First-principles data

At the r2SCAN meta-GGA level, CaYPtGa [Amm2] shows a volume of 24 Å³/atom.

At the r2SCAN meta-GGA level, La3Mg4Rh4 [Immm] shows a volume of 22 Å³/atom.

At the r2SCAN+rVV10 level, orthorhombic Rb3VO2S2 [No. 42] shows a volume of 26 Å³/atom.

At the r2SCAN meta-GGA level, ZnAl2 [I4/mmm] shows a volume of 15 Å³/atom.

According to r2SCAN meta-GGA, orthorhombic Ag5Au6Sn [No. 71] has a volume of 18 Å³/atom.

According to r2SCAN meta-GGA, Ti2MoNi9 [P4/mmm] has a volume of 12 Å³/atom.

At the r2SCAN meta-GGA level, hexagonal Gd5Sn3 [No. 193] shows a volume of 30 Å³/atom.

At the r2SCAN meta-GGA level, LaNi2SbP [P4/nmm] shows a volume of 18 Å³/atom.

At the r2SCAN+rVV10 level, monoclinic Rb2TlGe2Cl7 [No. 12] shows a volume of 30 Å³/atom.

According to r2SCAN meta-GGA, Ba2HgSn [Fm-3m] has a volume of 38 Å³/atom.

According to r2SCAN meta-GGA, Sr3(PO4)2 [Cmce] has a volume of 15 Å³/atom. In experiments on Sr3(PO4)2 (R-3m), the volume is 12.76 Å³/atom (diffraction).

According to r2SCAN meta-GGA, Co2TiSi [Fm-3m] has a volume of 12 Å³/atom.

According to r2SCAN+rVV10, rhombohedral Cs3Na3CdBr8 [No. 166] has a volume of 36 Å³/atom.

At the r2SCAN+rVV10 level, triclinic Y6MnBr10 [No. 2] shows a volume of 31 Å³/atom.

According to r2SCAN meta-GGA, orthorhombic La2Rh7P4 [No. 31] has a volume of 16 Å³/atom.

According to r2SCAN meta-GGA, Ba2ZnTcO6 [Fm-3m] has a volume of 13 Å³/atom.

According to r2SCAN meta-GGA, Mg4SnBi [C2/m] has a volume of 27 Å³/atom.

According to r2SCAN meta-GGA, tetragonal La5Ga2Sn [No. 140] has a volume of 31 Å³/atom.

At the r2SCAN meta-GGA level, orthorhombic V4W3Rh [No. 47] shows a volume of 14 Å³/atom.

According to r2SCAN meta-GGA, SrPd4Sn4 [I4/m] has a volume of 24 Å³/atom.

At the r2SCAN+rVV10 level, triclinic C2H8N4O4Se [No. 2] shows a volume of 9 Å³/atom. Measurements on C2H8N4O4Se (P-1) find a volume of 9.86 Å³/atom (293 K, diffraction).

At the r2SCAN meta-GGA level, La12Ga9Ge11 [Amm2] shows a volume of 24 Å³/atom.

According to r2SCAN meta-GGA, Na6HgF12 [R-3] has a volume of 14 Å³/atom.

At the r2SCAN+U+rVV10 level, monoclinic TlTiVCl6 [No. 15] shows a volume of 27 Å³/atom.

According to r2SCAN meta-GGA, hexagonal Sc3RuIn3Sn2 [No. 189] has a volume of 22 Å³/atom.

According to r2SCAN meta-GGA, orthorhombic Mg3Pd4Pt3P2 [No. 65] has a volume of 17 Å³/atom.

At the r2SCAN meta-GGA level, monoclinic La5Au [No. 8] shows a volume of 35 Å³/atom.

According to r2SCAN meta-GGA, monoclinic NaV2O6H [No. 15] has a volume of 14 Å³/atom.

At the r2SCAN meta-GGA level, tetragonal Zr4NiCu [No. 124] shows a volume of 19 Å³/atom.

According to r2SCAN meta-GGA, monoclinic Ba2Rh2In3 [No. 12] has a volume of 26 Å³/atom.

According to r2SCAN meta-GGA, Ti2Pd9Cu [P4/mmm] has a volume of 15 Å³/atom.

According to r2SCAN meta-GGA, La2Pd2Zn15 [R-3m] has a volume of 16 Å³/atom.